Computed values

1. CaNiAsN in P4/nmm, #129: v2-sregTM density of states within about 0.4 eV of the Fermi level 0.374 states/eV per atom
2. Ta3MnIr4 in Cmmm, #65: GGA-PBEsol density of states within about 0.4 eV of the Fermi level 0.642 states/eV per atom, spin polarisation near the Fermi level 2.90 %, largest spin moment on one atom 1.427 μB
3. CaCo2SiGe in I4mm, #107, neutral Ca vacancy, supercell size: 25 atoms: DFT-LDA density of states within about 0.4 eV of the Fermi level 0.557 states/eV per atom
4. Ti4TaNb3Ru8 in R-3m, #166, substitutional W impurity at the Ti site (site 1 of 2), 25% W-doped: r²SCAN density of states within about 0.4 eV of the Fermi level 0.691 states/eV per atom
5. ScCu6Si2 in P4/mmm, #123, substitutional Hf impurity at the Sc site, site fraction 1/4: HSE density of states within about 0.4 eV of the Fermi level 0.268 states/eV per atom
6. TiNb2Cu in P4mm, #99: BEEF-vdW density of states within about 0.4 eV of the Fermi level 1.041 states/eV per atom
7. ZrTiAs2 in R3m, #160, neutral antisite Zr on the As sublattice (6-fold site), supercell size: 28 atoms: GAM density of states within about 0.4 eV of the Fermi level 0.593 states/eV per atom
8. Au4GeSb3 in Pm-3m, #221: GGA-PBEsol density of states within about 0.4 eV of the Fermi level 0.433 states/eV per atom
9. Ni2AuGa in P4/mmm, #123, substitutional Ge impurity at the Ga site, site fraction 1/8: BEEF-vdW (remark: doubtful: the average over energy may be far from the value at the Fermi level itself, and can even change the other way) density of states within about 0.4 eV of the Fermi level 0.446 states/eV per atom
10. ScNiZn4 in Pmma, La substituting for Sc, 1 in 4: r2SCAN+rVV10 density of states within about 0.4 eV of the Fermi level 0.475 states/eV per atom
11. Y3Si2 in P4/mbm, #127, neutral Y vacancy (6-fold site), supercell size: 30 atoms: mBEEF density of states within about 0.4 eV of the Fermi level 0.600 states/eV per atom
12. L10 NiPt: vdW-DF-cx density of states within about 0.4 eV of the Fermi level 1.556 states/eV per atom, spin polarisation near the Fermi level -31.81 %, largest spin moment on one atom 0.649 μB [experiment: Ni0.5Pt0.5 (alloy, Fm-3m): ordered moment 0.28 μB (for Ni, magnetic diffuse neutron scattering)]
13. In3B2P2As3 in Cm, #8, substitutional Sb impurity at the P site (3-fold site), site fraction 1/6: DFT-LDA density of states within about 0.4 eV of the Fermi level 0.058 states/eV per atom
14. CsAgF3 in Cmmm, neutral F vacancy (site 1 of 2), 30-atom cell: optPBE-vdW density of states within about 0.4 eV of the Fermi level 0.278 states/eV per atom
15. Hf2ZrNi in P4/mmm, Co substituting for Ni, 1 in 8: GGA-PBEsol density of states within about 0.4 eV of the Fermi level 0.910 states/eV per atom
16. CoNi2Sb in P4/mmm, #123: DFT-LDA density of states within about 0.4 eV of the Fermi level 0.951 states/eV per atom
17. V3Mo5 in Im-3m, neutral Mo vacancy (next to 2 Mo and 6 V), 32-atom cell: r2SCAN+SOC density of states within about 0.4 eV of the Fermi level 0.764 states/eV per atom
18. TiAl2 in Cmmm, Na substituting for Ti, 1 in 12: SOGGA density of states within about 0.4 eV of the Fermi level 0.506 states/eV per atom
19. Ag5Al in P4/mmm, neutral Al vacancy, 24-atom cell: SG4 (remark: doubtful) density of states within about 0.4 eV of the Fermi level 0.310 states/eV per atom
20. Ru2Co5Cu5 in P3m1, #156, substitutional Au impurity at the Co site (site 5 of 5), 20% Au-doped: GGA-PBEsol density of states within about 0.4 eV of the Fermi level 0.857 states/eV per atom, spin polarisation near the Fermi level -19.35 %, net spin moment of the cell 5.241 μB, largest spin moment on one atom 1.661 μB
21. Sc8FeCu2 in C2/m: HSE density of states within about 0.4 eV of the Fermi level 0.405 states/eV per atom
22. α-tantalum hemicarbide, substitutional Sn impurity at the Ta site, site fraction 1/18: HSE density of states within about 0.4 eV of the Fermi level 0.198 states/eV per atom
23. Pb3Sn2HgTe6 in Pm, #6, neutral H at an interstitial site, supercell size: 24 atoms: r²SCAN density of states within about 0.4 eV of the Fermi level 0.197 states/eV per atom
24. Sr2In3 in Fdd2, #43: r²SCAN density of states within about 0.4 eV of the Fermi level 0.498 states/eV per atom